{"formula": "rhombohedral ordered In0.5Al1.5O3", "sg": "R3, rhombohedral", "xc": "SCAN", "calculated band gap [eV]": 4.13}
{"formula": "baddeleyite-type NbNO", "case": "uniaxial [001] strain of +3%", "xc": "HSE06@PBE", "calculated band gap [eV]": 2.99, "expt.": "NbNO (P21/c): band gap 2.1 eV (film)"}
{"formula": "KYO2", "sg": "R-3m", "xc": "HSE06@PBE", "calculated band gap [eV]": 5.70}
{"formula": "trigonal WMoSe2Te2", "sg": "P3m1, trigonal", "xc": "rev-vdW-DF2", "calculated band gap [eV]": 0.15}
{"formula": "HfTiO4", "sg": "Pnc2", "case": "+2.4% biaxial strain in the (001) plane, other dimensions held", "xc": "LAK", "calculated band gap [eV]": 3.44, "expt.": "HfTiO4 (orthorhombic, Pbcn): optical gap 3.42 eV (film, annealed, indirect allowed transition, XPS Hf:Ti 0.38:0.62, optical absorption)"}
{"formula": "Pb3Sn2S2Se3", "sg": "R3m", "case": "+3% biaxial strain in the (001) plane, other dimensions held", "xc": "PBE0", "remark": "doubtful: the step to a band edge, which was taken from another method's bands, may not hold here", "calculated band gap [eV]": 0.91}
{"formula": "rhombohedral ordered AlSb0.5As0.5", "sg": "R3m, rhombohedral", "xc": "HSE06@PBE", "calculated band gap [eV]": 0.96}
{"formula": "spinel Y2CdS4", "case": "(001) plane strained biaxially by +0.5%", "xc": "HSE06@PBE", "calculated band gap [eV]": 2.13}
{"formula": "trigonal ordered GaTe0.125Se0.875", "sg": "P3m1, trigonal", "case": "uniaxial [11-20] strain of +0.5%", "xc": "HSE06@PBE", "calculated band gap [eV]": 1.16}
{"formula": "monoclinic ordered Sn0.5Si0.5O2", "sg": "C2, monoclinic", "case": "uniaxial [001] strain of -2%", "xc": "HSE06@PBE", "calculated band gap [eV]": 4.67}
{"formula": "RbKTa2O6", "sg": "Amm2", "xc": "HSE06@PBE", "calculated band gap [eV]": 3.90}
{"formula": "SnSi2O6", "sg": "C2", "case": "-2.4% biaxial strain in the (001) plane", "xc": "DFT (PBE)", "calculated band gap [eV]": 3.31}
{"formula": "tetragonal Pb2MgMoO6", "sg": "I4/m, tetragonal", "xc": "DFT (PBE)", "calculated band gap [eV]": 1.52}
{"formula": "orthorhombic AuAlTeSe", "sg": "Pmm2, orthorhombic", "case": "at 4 GPa", "xc": "DFT-LDA", "calculated band gap [eV]": 0.00}
{"formula": "cubic NaLiSe", "sg": "F-43m, cubic", "case": "(001) plane strained biaxially by -1.5%", "xc": "GW (G₀W₀@PBE)", "calculated band gap [eV]": 4.14}
{"formula": "monoclinic ordered Hf0.5Zr0.5S2", "sg": "P2/m, monoclinic", "xc": "DFT (PBE)", "calculated band gap [eV]": 0.72}